First-principles data

According to GGA-PBE, orthorhombic thallium cadmium telluride Tl₂Cd₃Te₄ (No. 72) has an average volume per atom of 36.3 Å3/atom.

At the r²SCAN level, rhombohedral vanadium iron aluminum silicide V₂Fe₄AlSi (No. 166) shows an average volume per atom of 11.2 Å3/atom.

At the r²SCAN level, Ca(O2)2 (I4/mmm) shows an average volume per atom of 12.9 Å3/atom.

At the r²SCAN level, monoclinic calcium carbonate (No. 15) shows an average volume per atom of 12.4 Å3/atom. When CaCO3 (R-3c) is measured, the volume is 12.23 Å³/atom (298 K, diffraction).

According to r²SCAN+rVV10, tetragonal CsCaBr₂Cl (No. 123) has an average volume per atom of 34.4 Å3/atom.

According to r²SCANh, trigonal Th₂AsON (No. 156) has an average volume per atom of 19.9 Å3/atom.

According to HSE06+D3, trigonal magnesium thorium nitride MgThN₂ (No. 156) has an average volume per atom of 15.6 Å3/atom.

At the HSE level, tetragonal copper zinc silicon selenide (No. 82) shows an average volume per atom of 21.5 Å3/atom.

According to r²SCAN+rVV10, tetragonal potassium mercury tin selenide K₂HgSnSe₄ (No. 121) has an average volume per atom of 28.0 Å3/atom. As measured, it has a volume of 28.27 Å³/atom (diffraction).

According to r²SCAN, rhombohedral Pb₂Bi₄Sb₂Te₁₁ (No. 160) has an average volume per atom of 35.5 Å3/atom.

According to r²SCAN+D4, monoclinic sulfur dibromide (No. 9) has an average volume per atom of 30.6 Å3/atom.

According to r²SCAN, Ag2ScVS4 (C2/m) has an average volume per atom of 21.2 Å3/atom.

At the r²SCAN level, hexagonal Ti₃Co₃BP₂ (No. 189) shows an average volume per atom of 11.6 Å3/atom.

At the r²SCAN+U level, monoclinic rubidium cobalt oxide RbCo₃O₆ (No. 12) shows an average volume per atom of 13.7 Å3/atom.

According to r²SCAN, tetragonal barium rhodium tin germanide BaRh₂SnGe (No. 129) has an average volume per atom of 21.4 Å3/atom.

At the GGA-PBE level, orthorhombic yttrium iridium beryllium boride YIr₂BeB (No. 43) shows an average volume per atom of 15.3 Å3/atom.

At the r²SCAN level, LuIn7 (P4/mmm) shows an average volume per atom of 25.1 Å3/atom.

At the r²SCAN level, Y2NbReN6 (Pc) shows an average volume per atom of 12.2 Å3/atom.

According to r²SCAN, monoclinic lead ytterbium chloride PbYb₂Cl₆ (No. 11) has an average volume per atom of 28.7 Å3/atom.

According to GGA-PBE, monoclinic potassium chromium telluride KCr₅Te₈ (No. 12) has an average volume per atom of 27.2 Å3/atom.

At the r²SCAN level, cubic lutetium iridium zinc germanide LuIrZnGe (No. 216) shows an average volume per atom of 16.7 Å3/atom.

At the r²SCAN level, BHS (P213) shows an average volume per atom of 11.0 Å3/atom.

At the r²SCAN+rVV10 level, trigonal HfZr₂Se₄S₂ (No. 156) shows an average volume per atom of 24.5 Å3/atom.

According to GGA-PBE, tetragonal Mn₂NiPt intermetallic (No. 139) has an average volume per atom of 13.2 Å3/atom.